Simulation summary

Q: What does DFT (PBEsol) give for tetragonal Cd3Pt4In (I4/mmm, No. 139)?
A: The calculated energy band gap is 0.00 eV.

Task: estimate the hybrid DFT (HSE06) result for orthorhombic Ti2V3 (Fmmm, No. 69).
Answer: min. optical phonon freq. at Γ (imag. as negative) -75.37 cm^-1

Q: What does r²SCAN+SOC give for rhombohedral Pb4SSe2Te (R3m, No. 160) (remark: doubtful: it includes the strain energy of another functional's geometry)?
A: The formation energy per atom is -0.52 eV atom⁻¹.

Task: estimate the DFT (r2SCAN) result for NbO (Pm-3m).
Answer: electron-phonon mass enhancement parameter λ 0.521 and conduction-electron mean free path at 300 K 8.184 nm

Experiment gives Al0.5Ga0.5N (alloy, P63mc) an electron mobility of 33.6 cm²/(V s) (film, doped, 1.4e+18 carriers per cm³, 295 K, Hall mobility, van der Pauw Hall effect). Experiment gives Al0.5Ga0.5N (alloy, wurtzite, P63mc) a hole mobility of 2.7 cm²/(V s) (film, 2.2e+17 carriers per cm³, p-type, Mg-doped, on AlN/sapphire template).
Task: estimate the PBEsol on HSE06 bands+SOC result for tetragonal GaAlN2 (P4/nmm, No. 129) (biaxially strained by +0.8% in the (001) plane).
Answer: orientation-averaged electron mobility at 300 K 628.2 cm²/Vs, average in-plane electron mobility at 300 K (strain plane) 776.9 cm²/Vs, electron drift mobility at 300 K, perpendicular to the strain plane 330.9 cm²/Vs, p-type carrier mobility at 300 K (orientational average) 124.1 cm²/Vs, μh (strain-plane average, 300 K) 116.8 cm²/Vs and hole mobility perpendicular to the strained plane at 300 K 138.6 cm²/Vs

Task: estimate the SCAN0 result for rhombohedral Al2NP (R3m, No. 160) (biaxially strained by -1.2% in the (0001) plane).
Answer: calculated direct band gap 1.126 eV

Task: estimate the DFT (PBEsol) result for rhombohedral NiRhF6 (R-3, No. 148) (biaxially strained by -1.2% in the (0001) plane).
Answer: atomic volume 11.5 Å3/atom

In experiments on unstrained SrCuO2 (Cmcm), the highest zone-centre phonon is 580 cm⁻¹ (single crystal, polarized far-infrared reflectivity fit).
Task: estimate the HSEsol result for infinite-layer SrCuO2 (P4/mmm) (+2.25% uniaxial strain along [100], other dimensions held) (remark: without LO-TO splitting).
Answer: highest phonon wavenumber at q = 0 (without LO–TO splitting) 530 cm^-1

Task: estimate the DFT (r2SCAN) result for tetragonal MnAg2AuS4 (I-42m, No. 121) (biaxially strained by +0.5% in the (001) plane).
Answer: out-of-plane strain normal to (001) -0.950 %

When unstrained SrHfO3 (orthorhombic perovskite, Pnma) is measured, the static permittivity is 26.2 (300 K, parallel-plate capacitance).
Q: What does DFT (PBEsol) give for SrHfO3 (R-3) (+1% biaxial strain in the (0001) plane)?
A: The static relative permittivity is 13.6.

Q: What does DFT-LDA give for rhombohedral In4PNSb2 (R3m, No. 160)?
A: The mean density of states in a window of roughly ±0.2 eV centred on EF is 0.186 states/eV per atom.

Q: What does DFT (PBEsol) give for tetragonal BaCaMg2 (P4/mmm, No. 123) (keeping the BaSrMg2 lattice)?
A: The mean nearest-neighbour (NN) spacing is 3.640 Å and the avg. NN distance at the Ca site (8 neighbors) is 3.640 Å.